Calculated properties

Formula, Space group, System, Theory, Remark, Result, experiment
Fe5Co2Pd2Ni, Amm2, -1% [100] uniaxial strain, EAM (force field), doubtful: it relaxed to a cell whose proportions differ from the given one's by over 8%, cell volume per atom 12.1 Å³ per atom, -
Li4WO4, I4/m, -, DFT-PBEsol, -, E_f -1.97 eV per atom, -
WMoTe4, -, 2D form, PBE+SOC, -, conduction band minimum below the vacuum level 3.73 eV, -
ScGaMgO4, R3m, -, MACE-MPA-0 (machine-learned potential), -, wavenumber of the lowest-lying optical phonon at the Brillouin zone centre (negative if imaginary) 113.5 cm^-1, -
HfSSe, -, "2D form, in-plane ε_xx = ε_yy = +0.8%", PW91, doubtful, ionization potential 5.96 eV, -
alpha-molybdenum ditelluride, -, +2% [11-20] uniaxial strain, rev-vdW-DF2, -, wavenumber of the lowest-lying optical phonon at the Brillouin zone centre (negative if imaginary) 24.28 cm^-1, -
BiS3, R3m, -, PET-OMAD-S (machine-learned potential), -, cell volume per atom 25.0 Å³ per atom, -
W2Mo2Se7Te, Cm, under biaxial strain of +1.5% in the (100) plane, rVV10, -, energy relative to the unstrained structure 5.579 meV per atom; mean in-plane stress σ_∥ (positive = tensile) 2.660 GPa, -
VSnS4, P2/m, +0.8% [001] uniaxial strain, DFT (LDA), -, net magnetization 0.10 μB/atom, -
D019 Fe3Sn, -, -, DFT-PBEsol, -, net magnetization 1.71 μB/atom, "net moment 1.7 μB/atom (at 2 K, by SQUID magnetometry, on a single crystal)"
K4Cl3Br, R-3m, under biaxial strain of +2% in the (0001) plane, PBE+D3, -, cell volume per atom 34.7 Å³ per atom, -
NaYGe2O6, P4/mmm, at 4 GPa, DFT-PBE, -, calculated band gap 1.40 eV, -